Task: estimate the DFT (PBEsol) result for WZr2 [C2/m].
Answer: electronic DOS in a window of about ±0.2 eV centered on the Fermi energy 1.254 states/eV per atom

Task: estimate the HSE06 hybrid DFT result for L12 FeNi3 [Pm-3m] (biaxially strained by +2.4% in the (001) plane, cell otherwise fixed).
Answer: electronic DOS in a window of about ±0.2 eV centered on the Fermi energy 0.146 states/eV per atom, DOS spin polarization near EF 52.77 %, largest local spin magnetic moment μ_spin 3.597 μB, strain-induced change in total energy 15.26 meV/atom and half-trace of the in-plane stress tensor (compression negative) 8.562 GPa
Experiment gives unstrained FeNi3 (Pm-3m) an ordered moment of 2.75 μB (for Fe, neutron diffraction).

Task: estimate the BLYP result for ZnAl5V2 [Cmmm].
Answer: electronic DOS in a window of about ±0.4 eV centered on the Fermi energy 0.482 states/eV per atom

Task: estimate the DFT (PBEsol) result for AlBP2 [P-4m2].
Answer: volume 15.7 Å^3/atom

Q: What does rev-vdW-DF2 give for Ag2CuAu3 [C2/m] (uniaxial strain ∥ [010]: +3%, transverse dimensions constant)?
A: The electronic DOS in a window of about ±0.2 eV centered on the Fermi energy is 0.280 states/eV per atom.

Task: estimate the HSE06 hybrid DFT result for Ti2TaVC4 [R-3m].
Answer: ΔHf -0.86 eV atom⁻¹

Task: estimate the r2SCAN meta-GGA result for KNaAu2Se2 [Amm2].
Answer: me* 0.39 mₑ

Task: estimate the r2SCAN meta-GGA result for CuTi3 [Pm-3n] (lattice fixed to that of Ti3Pd).
Answer: calculated E_gap 0.00 eV

Q: What does DFT (PBEsol) give for LiNaCs2S2 [P-4m2]?
A: The Debye temperature derived from elastic moduli is 203.3 K.

Q: What does DFT (PBEsol) give for Cd3AsBr2Cl [Pm]?
A: The density is 4.273 g cm⁻³, the mean nearest-neighbour distance is 2.576 Å, the a is 7.134 Å, the cell length b is 4.461 Å, the c-axis length is 7.418 Å and the β angle of the conventional unit cell is 91.09 °.

Task: estimate the DFT (PBEsol) result for Sc3In2Al2N7 [R-3m] (+1% biaxial strain in the (0001) plane).
Answer: volume 10.9 Å^3/atom

Q: What does rSCAN give for Ag2SrSe2 [R-3m] (remark: doubtful: it includes the strain energy of another functional's geometry)?
A: The relative total energy (P-3m1 phase taken as zero) is 74.03 meV/atom.

Q: What does DFT (PBEsol) give for Ti2IrNi3 [R-3m]?
A: The ΔHf is -0.47 eV atom⁻¹.

Q: What does WC give for Cd2MgSeSTe [Cm] (biaxially strained by +3% in the (001) plane, cell otherwise fixed)?
A: The calculated E_gap is 0.80 eV.

Q: What does DFT (PBEsol) give for InAgAs2 [P2/m] (remark: doubtful)?
A: The average vF is 7.215 10⁵ m/s.

Task: estimate the MACE-MPA-0 (machine-learned potential) result for LaSrBa2O4 [C2/m].
Answer: bulk modulus 69 GPa

Q: What does r2SCAN+D4 give for gamma-InSe [R3m] (at 4.5 GPa)?
A: The volume is 26.5 Å^3/atom.

Q: What does DFT (PBEsol) give for InAg5 [P-6m2]?
A: The ρ(300 K) is 4.4 uOhm cm.

Task: estimate the MACE-MPA-0 (machine-learned potential) result for Al3Cu2Mg [P4/mmm] (remark: doubtful: it relaxed to a cell whose proportions differ from the given one's by over 8%).
Answer: elastic stiffness constant C44 23.75 GPa, Hill-averaged Poisson ratio 0.378, longitudinal sound speed in the polycrystalline material 5.120 km/s, vt (polycrystal) 2.267 km/s and Debye temperature derived from elastic moduli 307.0 K

Q: What does HSE06 hybrid DFT give for ScAlN2 [Cm] (on the lattice of ScGaN2) (remark: without LO-TO splitting)?
A: The highest-frequency Γ mode without LO–TO splitting is 714 cm-1.

Task: estimate the DFT (PBEsol) result for wurtzite BAs [P63mc] (at 4 GPa).
Answer: total (electronic + ionic) dielectric constant 9.8

Q: What does r2SCAN+D3(BJ) give for CBrN [Pmmn] (under 2 GPa)?
A: The volume is 18.8 Å^3/atom.

Q: What does mBJ give for SnAg2S2Te [Cmc21]?
A: The me* is 0.18 mₑ.

Task: estimate the r2SCAN meta-GGA result for Cr2Ti3Si2C7 [R3m].
Answer: net magnetic moment μ 0.28 Bohr magnetons per atom

Q: What does DFT (PBEsol) give for Pd2Zr3Hf [P4mm]?
A: The wavenumber of the lowest-lying optical phonon at the Brillouin zone centre (negative if imaginary) is 71.83 cm-1.

Task: estimate the PET-OMat-S (machine-learned potential) result for PtCu3 [R-3m].
Answer: wavenumber of the lowest-lying optical phonon at the Brillouin zone centre (negative if imaginary) -45.13 cm-1

Task: estimate the r2SCAN+rVV10 result for Ga2Se2Te [R3m].
Answer: volume 23.6 Å^3/atom
Experimentally, Ga2Se2Te (I41md) has a volume of 28.26 Å³/atom (diffraction).

Q: What does r2SCAN meta-GGA give for TaTl3Te4 [I-43m]?
A: The ΔHf is -0.40 eV atom⁻¹.

Q: What does r2SCAN+rVV10 give for InGaS2Se [Cmc21]?
A: The me* is 0.20 mₑ.

Task: estimate the MACE-MPA-0 (machine-learned potential) result for AlZn2NaS4 [I-42m].
Answer: wavenumber of the lowest-lying optical phonon at the Brillouin zone centre (negative if imaginary) 88.43 cm-1

Task: estimate the r2SCAN meta-GGA result for LiRbCl2 [P4/nmm] (uniaxial strain ∥ [001]: +2.4%, transverse dimensions constant).
Answer: wavenumber of the lowest-lying optical phonon at the Brillouin zone centre (negative if imaginary) 40.06 cm-1, ε∞ (isotropic average) 2.411, static refractive index n(0) averaged over directions 1.553 and birefringence (ne − no) -0.019

Task: estimate the DFT (PBEsol) result for CsInO2 [R-3m] (remark: without LO-TO splitting).
Answer: highest-frequency Γ mode without LO–TO splitting 448 cm-1